Computed values

When guyanaite (CrO(OH)) in Pmn2₁, no. 31 is calculated with harmonic phonons (r2SCAN+U, with PBEsol+U's Born charges), the r2SCAN+U frequency of the lowest zone-center optical mode (imaginary reported as negative) is 223 cm⁻¹, the r2SCAN+U maximum zone-center phonon frequency without the nonanalytic correction is 2428 cm⁻¹, the lowest vibrational frequency among modes that double the unit cell (r2SCAN with Hubbard U, negative for an unstable mode) is 150 cm⁻¹, the lowest phonon frequency ω_min in r2SCAN+U (negative if imaginary, otherwise set to 0) is 0 cm⁻¹, the upper limit of the r²SCAN+U phonon spectrum is 2672 cm⁻¹ and the mean phonon wavenumber at the r²SCAN+U level is 726 cm⁻¹.

We ran r2SCAN+U, harmonic on perovskite CdTiO₃ in Pnma, no. 62 and found that its r2SCAN+U frequency of the lowest zone-center optical mode (imaginary reported as negative) is -60 cm⁻¹, its r2SCAN+U maximum zone-center phonon frequency without the nonanalytic correction is 779 cm⁻¹, its lowest vibrational frequency among modes that double the unit cell (r2SCAN with Hubbard U, negative for an unstable mode) is 35 cm⁻¹, its lowest phonon frequency ω_min in r2SCAN+U (negative if imaginary, otherwise set to 0) is -60 cm⁻¹ and its upper limit of the r²SCAN+U phonon spectrum is 779 cm⁻¹. As measured, CdTiO3 (R-3) has a highest zone-centre phonon of 694 cm⁻¹ (powder, Raman spectroscopy).

When lithium nickel oxide (LiNiO₂) in I4₁/amd, no. 141 is calculated with r2SCAN+U, harmonic, the r2SCAN+U frequency of the lowest zone-center optical mode (imaginary reported as negative) is 190 cm⁻¹, the r2SCAN+U maximum zone-center phonon frequency without the nonanalytic correction is 573 cm⁻¹, the lowest vibrational frequency among modes that double the unit cell (r2SCAN with Hubbard U, negative for an unstable mode) is -253 cm⁻¹, the lowest phonon frequency ω_min in r2SCAN+U (negative if imaginary, otherwise set to 0) is -253 cm⁻¹ and the upper limit of the r²SCAN+U phonon spectrum is 580 cm⁻¹. In the lab, LiNiO2 (R-3m) shows a highest zone-centre phonon of 545 cm⁻¹ (powder, Raman scattering).

When Li₅Mn₂O₂F₅ in I4/mmm, no. 139 is calculated with harmonic phonons (r2SCAN+U, with PBEsol+U's Born charges), the r2SCAN+U frequency of the lowest zone-center optical mode (imaginary reported as negative) is 85 cm⁻¹, the r2SCAN+U maximum zone-center phonon frequency without the nonanalytic correction is 650 cm⁻¹, the lowest vibrational frequency among modes that double the unit cell (r2SCAN with Hubbard U, negative for an unstable mode) is 41 cm⁻¹, the lowest phonon frequency ω_min in r2SCAN+U (negative if imaginary, otherwise set to 0) is 0 cm⁻¹, the upper limit of the r²SCAN+U phonon spectrum is 700 cm⁻¹ and the mean phonon wavenumber at the r²SCAN+U level is 289 cm⁻¹.

We ran harmonic phonons (r2SCAN+U, with PBEsol+U's Born charges) on lithium cobalt oxide (Li₂CoO₃) in Fddd, no. 70 and found that its r2SCAN+U frequency of the lowest zone-center optical mode (imaginary reported as negative) is 145 cm⁻¹, its r2SCAN+U maximum zone-center phonon frequency without the nonanalytic correction is 696 cm⁻¹, its lowest vibrational frequency among modes that double the unit cell (r2SCAN with Hubbard U, negative for an unstable mode) is 83 cm⁻¹, its lowest phonon frequency ω_min in r2SCAN+U (negative if imaginary, otherwise set to 0) is 0 cm⁻¹, its upper limit of the r²SCAN+U phonon spectrum is 704 cm⁻¹ and its mean phonon wavenumber at the r²SCAN+U level is 423 cm⁻¹.

We ran harmonic phonons (r2SCAN+U, with PBE+U's Born charges) on Ni3CoO4 in R-3m and found that its r2SCAN+U frequency of the lowest zone-center optical mode (imaginary reported as negative) is 129 cm⁻¹, its r2SCAN+U maximum zone-center phonon frequency without the nonanalytic correction is 561 cm⁻¹, its lowest vibrational frequency among modes that double the unit cell (r2SCAN with Hubbard U, negative for an unstable mode) is 67 cm⁻¹, its lowest phonon frequency ω_min in r2SCAN+U (negative if imaginary, otherwise set to 0) is 0 cm⁻¹, its upper limit of the r²SCAN+U phonon spectrum is 577 cm⁻¹ and its mean phonon wavenumber at the r²SCAN+U level is 318 cm⁻¹.